Formula & Space group & Case & lab value & Functional & Remark & Result \\
\hline
SrPt$_{2}$SnGe (strontium platinum tin germanide) & #129 & - & - & PET-OMAD-S (machine-learned potential) & without LO-TO splitting & top optical phonon 222 cm-1 \\
Rb$_{2}$GeClBr$_{5}$ & #107 & +2.4% equibiaxial strain in (001) & - & HSE06 & - & lattice constant a 7.707 Å; lattice constant c 10.32 Å; density 3.676 g/cm³; mean distance to the nearest neighbour 2.725 Å; shortest distance from Ge to its first shell of neighbours 2.287 Å; longest distance from Ge to its first shell of neighbours 2.493 Å \\
FePO4 & I41/a & at 6 GPa & FePO4 (P3121) at ambient pressure: volume = 13.66 Å³/atom (293 K, diffraction) & r2SCAN & - & volume 8.9 Å³/atom \\
CaLa2Zn6 & P6/mmm & -0.75% uniaxial strain along [0001] & - & r2SCAN & - & mean transverse strain 0.175 % \\
intermetallic Pd$_{9}$Ni$_{2}$Au & #123 & pressure: 6 GPa & - & PBEsol & - & volume 13.7 Å³/atom \\
B$_{5}$P$_{3}$As$_{2}$ & #5 & - & - & PET-MAD-S 1.6 (machine-learned potential) & - & energy of formation -0.33 eV/atom \\
Sr$_{4}$In$_{2}$Ag$_{6}$Sn$_{3}$Ge$_{5}$ & #42 & - & - & HSE06 & - & energy of formation -0.33 eV/atom \\
TaW4 & I4/m & - & - & HSE06 & - & volume 16.2 Å³/atom \\